DFT results

rubidium hexafluoroantimonate (RbSbF6) (R-3) by BLYP (remark: doubtful: it relaxed to a cell whose proportions differ from the given one's by over 8%) → theoretical smallest direct gap 4.304 eV
CsPdBr3 (C2/m) by DD-r2SCANH → theoretical smallest direct gap 4.107 eV
Al4P2AsSb (Pmm2), at 2 GPa by PBE0-1/3 → theoretical smallest direct gap 2.421 eV
Zr2SnS2Se4 (P3m1), +2.4% uniaxial strain along [11-20], other dimensions held by TASK → theoretical smallest direct gap 1.499 eV
TlAlPAs (Cm), on the lattice of InAlPAs by HSE06 hybrid DFT → theoretical smallest direct gap 1.031 eV
GaAl5SbAs5 (P3m1), -4.5% biaxial strain in the (0001) plane by TPSSh → theoretical smallest direct gap 0.920 eV, energy relative to the unstrained cell 51.89 meV/atom, mean in-plane stress, positive in tension -8.113 GPa
CdZn2S2Te (P3m1) by r2SCAN meta-GGA → theoretical smallest direct gap 0.715 eV
ScIn3N4 (P-43m) by DFT-LDA → theoretical smallest direct gap 1.114 eV
Zn5SSe4 (R3m), -2.4% biaxial strain in the (11-20) plane by r2SCAN meta-GGA → theoretical smallest direct gap 1.914 eV [expt.: ZnS0.2Se0.8 (P63mc): band gap = 2.84 eV (nanostructure, UV-vis absorption edge)]
YSc3In2N6 (P3m1) by HISS → theoretical smallest direct gap 2.555 eV, hole mass (harmonic mean over directions) 0.411 m_e, shear modulus (Hill average) 139.0 GPa, Young's modulus (Hill average) 342.4 GPa, elastic constant C11 419.4 GPa, elastic constant C12 120.3 GPa
Ca2SnGeSe4 (P2/m), -2.25% biaxial strain in the (001) plane, other dimensions held by HSE06 hybrid DFT → theoretical smallest direct gap 1.497 eV, energy relative to the unstrained cell 10.31 meV/atom, mean in-plane stress, positive in tension -2.961 GPa
ferroelectric lithium metaniobate (R3c), -0.5% biaxial strain in the (11-20) plane by HSE06 hybrid DFT → theoretical smallest direct gap 5.151 eV, energy relative to the unstrained cell 0.420 meV/atom, mean in-plane stress, positive in tension -1.271 GPa [expt.: unstrained LiNbO3 (R3c): smallest direct gap = 3.8 eV (single crystal, optical absorption)]
lithium scandium oxide (LiScO2) (I-42d) by DD-RSH-CAM → theoretical smallest direct gap 8.530 eV
CdSiCl6 (R-3) by DFT (PBEsol) → theoretical smallest direct gap 2.474 eV
HgZn5S5Se (P3m1) by HSE06 hybrid DFT → theoretical smallest direct gap 1.875 eV
BSiAsN4 (R3), on the lattice of BSiPN4 by WC → theoretical smallest direct gap 4.655 eV